Calculated properties

| Formula | Symmetry | Method | Cell volume per atom [A^3/atom] | experiment |
|---|---|---|---|---|
| zircon-type YAsO4 | I41/amd | DFT-r2SCAN | 13.1 | volume 12.40 Å³/atom (diffraction) |
| Y4ZrN5 | I4/m | DFT-r2SCAN | 14.0 | - |
| γ-triphosphorus pentanitride | - | DFT-r2SCAN | 9.4 | volume 9.25 Å³/atom (diffraction) |
| AsN<sub>3</sub>Si<sub>3</sub> | P6<sub>3</sub>mc | DFT-HSE06 | 13.3 | - |